When rock-salt BaTe (Fm-3m, no. 225) (at 1 GPa) is calculated with BLYP, the direction-averaged hole mass m<sub>h</sub> (harmonic mean) is 0.370 m_0.
We ran DFT (r2SCAN) on Ba2Ac2O4IBr (Amm2) and found that its average distance between Br and its 22 nearest neighbours is 4.128 Å.
We ran DFT (LDA) on TaCuAl (Imma) (remark: doubtful: it includes the strain energy of another functional's geometry) and found that its formation enthalpy is -0.27 eV/atom.
We ran hybrid DFT (HSE06) on YCuAl<sub>2</sub> (Cmcm, no. 63) and found that its calculated energy band gap is 0.00 eV.
We ran DFT (r2SCAN) on AgAlC<sub>4</sub>P<sub>2</sub>N<sub>2</sub> (Cmm2, no. 35) (remark: without LO-TO splitting) and found that its highest phonon wavenumber at q = 0 (without LO–TO splitting) is 2280 1/cm.
When Zn<sub>5</sub>HgS<sub>2</sub>Te<sub>4</sub> (P3m1, no. 156) is calculated with hybrid DFT (HSE06), the calculated lowest direct band-gap energy E<sub>dir</sub> is 0.635 eV and the direction-averaged hole mass m<sub>h</sub> (harmonic mean) is 0.286 m_0.
We ran DFT (r2SCAN) on Ag<sub>2</sub>CdZrO<sub>4</sub> (I-4, no. 82) and found that its formation enthalpy is -1.56 eV/atom.
When CaB<sub>2</sub>HfO<sub>6</sub> (R-3c, no. 167) (biaxially strained by -1.2% in the (0001) plane) is calculated with hybrid DFT (HSE06), the calculated lowest direct band-gap energy E<sub>dir</sub> is 6.979 eV.
When Tl2Se (P-3m1) is calculated with DFT (PBEsol), the density of states within about 0.2 eV of the Fermi energy is 0.088 states/eV per atom.
When Na2MgSiTe4 (I-4) is calculated with DFT (PBEsol), the calculated lowest direct band-gap energy E<sub>dir</sub> is 1.572 eV.
When WAlS<sub>3</sub>O (P-1, no. 2) is calculated with DFT (r2SCAN), the K<sub>0</sub> is 60 GPa.
When Zn7Sb (P-6m2) is calculated with DFT (LDA), the formation enthalpy is 0.16 eV/atom.
We ran DFT (r2SCAN) on cubic ZnTe (under +4.5% shear between [110] and [001]) and found that its lowest q = 0 optical phonon frequency ν<sub>opt</sub> (minus sign if imaginary) is 171.2 1/cm, its average ε<sub>∞</sub> is 7.877 and its mean long-wavelength refractive index is 2.807. Experiment gives unstrained ZnTe (cubic, F-43m) an electronic permittivity of 7.3 (300 K). Experiment gives unstrained ZnTe (zincblende, F-43m) a refractive index of 2.8 (at 1030 nm).
When MoCd<sub>4</sub> (Im-3m, no. 229) (with the lattice vectors of MoIn<sub>4</sub>) is calculated with TM, the net magnetic moment μ is 0.44 μ_B/atom.
We ran r2SCAN+SOC on HfZrTiN<sub>3</sub> (P-6m2, no. 187) and found that its mean atomic volume is 11.1 Å^3/atom.
When LiHIBr (Cm) is calculated with PET-OMat-S (machine-learned potential), the mean atomic volume is 28.1 Å^3/atom.
When rhombohedral ZnIn<sub>2</sub>S<sub>4</sub> (R3m, no. 160) (biaxially strained by +1.5% in the (0001) plane) is calculated with DFT (LDA), the mean atomic volume is 22.0 Å^3/atom. In the lab, unstrained ZnIn2S4 (R3m) shows a volume of 22.65 Å³/atom (diffraction).
When RuPSe (P2<sub>1</sub>/c, no. 14) (at 6 GPa) is calculated with DFT (r2SCAN), the calculated energy band gap is 0.37 eV.
We ran r2SCAN+D4 on Al<sub>2</sub>B<sub>3</sub>N<sub>5</sub> (I-4m2, no. 119) (at 4 GPa) and found that its static dielectric constant ε<sub>0</sub> is 9.0.
When LaRh<sub>2</sub>GaGe (I4mm, no. 107) is calculated with DFT (PBEsol), the mean atomic volume is 18.3 Å^3/atom.
When Ca2SSe (R-3m) is calculated with r2SCANh, the calculated lowest direct band-gap energy E<sub>dir</sub> is 4.027 eV.
When ordered Zn<sub>0.5</sub>Cd<sub>0.5</sub>PbP<sub>1.5</sub>As<sub>0.5</sub> (P1, no. 1) is calculated with MACE-MPA-0 (machine-learned potential), the VRH shear modulus G is 16.18 GPa, the Young's modulus (Voigt–Reuss–Hill average) is 44.03 GPa, the VRH Poisson's ratio is 0.361, the longitudinal sound speed in the polycrystalline material is 3.561 km s⁻¹, the isotropic aggregate V<sub>S</sub> is 1.662 km s⁻¹ and the elastic Debye temperature θ<sub>D</sub> is 185.8 K.
We ran hybrid DFT (HSE06) on CuScSe<sub>2</sub> (P3m1, no. 156) and found that its calculated lowest direct band-gap energy E<sub>dir</sub> is 2.376 eV.
When gamma-InSe (R3m) (+2.25% shear strain between [1-100] and [11-20]) is calculated with evGW@r2SCAN, the calculated lowest direct band-gap energy E<sub>dir</sub> is 1.531 eV. Measurements on unstrained InSe (rhombohedral, R3m) find a smallest direct gap of 1.35 eV.